Q: What does PBEsol give for ordered Zr0.5Ti0.5N [C2/m] (ordered R-3m structure)?
A: The electronic DOS in a window of about ±0.4 eV centered on the Fermi energy is 0.379 states/eV per atom and the energy relative to the C2/m ordering is -2.792 meV atom⁻¹.

Task: estimate the PET-OMat-S (machine-learned potential) result for Pt2Cu3Al5 [P4/mmm] (+1.5% (001) biaxial strain).
Answer: mean atomic volume 14.2 Å3/atom

Task: estimate the PBE+D2 result for hcp magnesium (+2.25% uniaxial deformation along [11-20]).
Answer: electronic DOS in a window of about ±0.2 eV centered on the Fermi energy 0.393 states/eV per atom and uniaxial tensile stress (negative in compression) 0.319 GPa

Q: What does GFN1-xTB (tight binding) give for NbW2MoS8 [P-6m2]?
A: The mean atomic volume is 17.0 Å3/atom.

Q: What does MACE-MPA-0 (machine-learned potential) give for ordered Mg0.75Cd0.25O [Cm]?
A: The G_VRH is 38.91 GPa, the E_Hill is 104.2 GPa, the Poisson's ratio (Voigt–Reuss–Hill average) is 0.340, the vL (polycrystal) is 6.232 km/s, the polycrystalline shear wave velocity is 3.070 km/s and the elastic-constant Debye temperature TD is 441.8 K.

Task: estimate the PBE+D3(BJ) result for 3R-MoS2 [R3m] (-1% biaxial strain in the (0001) plane).
Answer: unit cell dimension a 3.120 Å, c lattice constant 18.05 Å, density ρ 5.238 g/cm3, mean nearest-neighbour distance 2.392 Å, minimum first-shell distance around S 2.392 Å and longest S–X distance (X = first-shell neighbor) 2.393 Å
In the lab, unstrained MoS2 (3R, R3m) shows a density of 5.0098 g/cm³ (single crystal). In the lab, unstrained MoS2 (molybdenite-3R, R3m) shows a = 3.16, c = 18.45 Å.

Task: estimate the PBEsol result for lead(II) oxide (PbO) [P63/mmc].
Answer: density ρ 10.86 g/cm3, mean nearest-neighbour distance 2.579 Å, c lattice constant 6.269 Å and mean distance between the lead site and the 6 closest atoms 2.579 Å
When PbO (litharge, P4/nmm) is measured, the density is 9.334 g/cm³ (300 K, X-ray cell volume).

Q: What does MACE-MPA-0 (machine-learned potential) give for GeNbAsO6 [P312]?
A: The formation energy per atom is -1.77 eV atom⁻¹.

Task: estimate the PET-OMat-S (machine-learned potential) result for HfTaAl3C4 [P-6m2].
Answer: mean atomic volume 11.6 Å3/atom

Q: What does rev-vdW-DF2 give for cubic perovskite lead metastannate?
A: The mean atomic volume is 14.2 Å3/atom.
In experiments on PbSnO3 (Fd-3m), the volume is 15.39 Å³/atom (diffraction).

Task: estimate the PBEsol result for rutile titanium dioxide (-1.5% (001) biaxial strain) (remark: doubtful).
Answer: average electron effective mass 0.85 m0
When unstrained TiO2 (anatase, I41/amd) is measured, the electron mass is 1 m_e (single crystal).

Q: What does LDA give for AuAg2In2 [Aea2] (at 8 GPa)?
A: The calculated VBM–CBM gap is 0.00 eV.

Task: estimate the r²SCAN result for lonsdaleite silicon (ε = +2.4% along [0001], all other strain components zero).
Answer: lowest zone-center optical phonon frequency (negative if imaginary) 118.8 cm-1

Q: What does PBE give for molybdenum phosphide (MoP) [P-6m2] (under biaxial strain of -3% in the (10-10) plane, other dimensions fixed)?
A: The lowest zone-center optical phonon frequency (negative if imaginary) is 436.9 cm-1.

Task: estimate the LDA result for arsenopyrite iron arsenic sulfide (-3% (100) biaxial strain).
Answer: calculated lowest direct band-gap energy E_dir 0.947 eV
When unstrained FeAsS (P21/c) is measured, the band gap is 0.78 eV.

Q: What does PBE give for CoCuGe2 [Pnnm]?
A: The electronic DOS in a window of about ±0.2 eV centered on the Fermi energy is 0.595 states/eV per atom.

Q: What does PET-OMat-S (machine-learned potential) give for Y2MnNiPb2 [P-4m2]?
A: The lowest zone-center optical phonon frequency (negative if imaginary) is 33.53 cm-1.

Task: estimate the PBEsol result for Th3P4-type zirconium(IV) nitride.
Answer: lowest zone-center optical phonon frequency (negative if imaginary) 140.7 cm-1 and refractive index difference ne − no 0.000

Task: estimate the PBE result for InGa3PAs3 [Pmm2] (-1.5% uniaxial strain along [010]).
Answer: unit cell dimension a 4.105 Å, lattice parameter b 8.074 Å, c lattice constant 5.843 Å, density ρ 4.971 g/cm3, mean nearest-neighbour distance 2.454 Å and minimum first-shell distance around In 2.562 Å

Task: estimate the PBE result for KTlBr2 [P-3m1].
Answer: mean atomic volume 38.2 Å3/atom

Q: What does PET-OMat-S (machine-learned potential) give for ordered Ge0.25Si0.75 [R3m] (-1% (0001) biaxial strain)?
A: The lowest zone-center optical phonon frequency (negative if imaginary) is 95.62 cm-1.

Task: estimate the PET-MAD-S 1.6 (machine-learned potential) result for LuAgAs4O12 [P-1].
Answer: G_VRH 27.51 GPa, E_Hill 68.00 GPa, Poisson's ratio (Voigt–Reuss–Hill average) 0.236, vL (polycrystal) 3.936 km/s, polycrystalline shear wave velocity 2.313 km/s and elastic-constant Debye temperature TD 317.5 K

Task: estimate the PBE result for rock-salt AgCl [Fm-3m] (+1.6% biaxial strain in the (111) plane).
Answer: average electron effective mass 0.27 m0
Experimentally, unstrained AgCl (Fm-3m) has an electron mass of 0.43 m_e (polaron mass, cyclotron resonance).

Q: What does PBE+U give for Pb3Fe2WO9 [P-3m1]?
A: The unit cell dimension a is 5.683 Å and the c lattice constant is 6.975 Å.